DFT results

[PBE] ordered Cd₀.₂₅Mg₀.₅Zn₀.₂₅Se in P4̄2m: volume = 26.7 Å³ per atom
[PET-OMat-S (machine-learned potential)] hexagonal diamond Si in P63/mmc: volume = 20.4 Å³ per atom [observed: Si (Fd-3m): volume = 20.02 Å³/atom (298 K, diffraction)]
[PBEsol] Ag3PO4 in P-43n: volume = 13.3 Å³ per atom [observed: volume = 13.68 Å³/atom (diffraction)]
[LDA] ClFRb₂ in P4/mmm: volume = 27.6 Å³ per atom
[PBEsol] ordered In₀.₅Al₀.₅ScO₃ in R3: volume = 11.0 Å³ per atom
[PET-OMat-S (machine-learned potential)] CGe₂Si₃ in P3m1: volume = 17.7 Å³ per atom
[r2SCAN] rock-salt PbSe in Fm-3m: volume = 29.5 Å³ per atom [observed: volume = 28.71 Å³/atom (diffraction)]
[MACE-MPA-0 (machine-learned potential)] Al₃Rh in P4/mmm: volume = 15.2 Å³ per atom
[r2SCAN] GaIn₂SeTe₂ in P3m1: volume = 27.2 Å³ per atom
[PBEsol] ordered Ta₀.₅Nb₁.₅Mo in P3̄m1: volume = 16.6 Å³ per atom
[GFN1-xTB (tight binding)] CGeSi₂ in P6₃mc: volume = 16.6 Å³ per atom
[LDA] ordered Ga₀.₇₅Al₀.₂₅P in Amm2: volume = 19.8 Å³ per atom